First-principles data

compound & symmetry & system & functional & remark & highest zone-center phonon frequency [cm⁻¹] & measured \\
\hline
tetragonal aluminum niobium oxide (AlNbO₄) & P4̄m2 & using the ScNbO₄ cell parameters & DFT-PBE & without LO-TO splitting & 611 & - \\
NbFeSb & F-43m & - & WC & without LO-TO splitting & 266 & - \\
rock-salt SrS & Fm3̄m & - & rSCAN & without LO-TO splitting & 187 & zone-centre TO phonon 194 cm⁻¹ (NaCl type) \\
zinc-blende InSb & F4̄3m & uniaxial strain ε = +1% along [111] & PBE+D3 & without LO-TO splitting & 169 & unstrained InSb (zinc blende, F-43m): highest zone-centre phonon 180 cm⁻¹ (Raman spectroscopy) \\
molybdenum selenide (MoSe₂) & - & 2D sheet, -0.5% uniaxial strain along the shortest lattice vector & GFN1-xTB (tight binding) & without LO-TO splitting & 303 & - \\
dhcp Al & P6₃/mmc & - & EAM (force field) & without LO-TO splitting & 303 & - \\
hexagonal sodium chloride (NaCl) & P6₃mc & using the AgCl cell parameters & PET-OMat-S (machine-learned potential) & without LO-TO splitting & 233 & NaCl (Fm-3m): highest zone-centre phonon 164 cm⁻¹ (film, far-infrared transmission) \\
tetragonal tin zinc sulfide (SnZnS₂) & P4mm & - & rev-vdW-DF2 & without LO-TO splitting & 276 & - \\
Al4P3As & Amm2 & - & GFN1-xTB (tight binding) & without LO-TO splitting & 385 & - \\
orthorhombic lead silicide (Pb₃Si₅) & C222 & - & SevenNet-l3i5 (machine-learned potential) & without LO-TO splitting & 347 & - \\
monoclinic Sn₂GeSiO₈ & Pm & - & DFT-PBEsol & without LO-TO splitting & 836 & - \\
orthorhombic copper aluminum antimonide (Cu₂AlSb) & Pmn2₁ & - & MACE-MPA-0 (machine-learned potential) & without LO-TO splitting & 264 & - \\
cubic cesium iodide (CsI) & Fm3̄m & - & DFT (LDA) & without LO-TO splitting & 72 & CsI (Pm-3m): highest zone-centre phonon 63.7 cm⁻¹ (give or take 1.7) \\
rock-salt TaC & Fm3̄m & - & DFT-r2SCAN & without LO-TO splitting & 534 & - \\
willemite-II Si₃N₄ & - & - & DFT-PBEsol & without LO-TO splitting & 920 & Si3N4 (P63/m): highest zone-centre phonon 1047 cm⁻¹ (Raman) \\
orthorhombic GeSi₁₁ & Pmm2 & uniaxial strain ε = +2% along [010] & MACE-MPA-0 (machine-learned potential) & without LO-TO splitting & 415 & - \\
trigonal titanium selenide (TiSe₂) & P3̄m1 & using the SnSe₂ cell parameters & PBE+D3(BJ) & without LO-TO splitting & 223 & - \\
Ga2AlSbAs2 & Imm2 & - & MACE-MPA-0 (machine-learned potential) & without LO-TO splitting & 316 & - \\
2H-AlN & - & - & DFT (LDA) & without LO-TO splitting & 731 & AlN (F-43m): highest zone-centre phonon 646 cm⁻¹ (film, infrared spectroscopic ellipsometry) \\
orthorhombic indium aluminum antimonide (InAlSb₂) & Pmn2₁ & biaxially strained by -1.5% in the (100) plane & SevenNet-l3i5 (machine-learned potential) & without LO-TO splitting & 275 & - \\
monoclinic In₄S₅Se & C2 & - & PET-OMAD-S (machine-learned potential) & without LO-TO splitting & 327 & - \\
D022 TaAl3 & I4/mmm & +1% uniaxial strain along [001] & vdW-DF-C09 & without LO-TO splitting & 366 & - \\
tin oxide (SnO) & - & 2D sheet, isotropic in-plane strain of +1% & PET-OMAD-S (machine-learned potential) & without LO-TO splitting & 458 & - \\
cubic InP & F4̄3m & - & DFT-PBEsol & without LO-TO splitting & 296 & highest zone-centre phonon 308.2 cm⁻¹ (zincblende, 4.2 K, quoted from earlier work) \\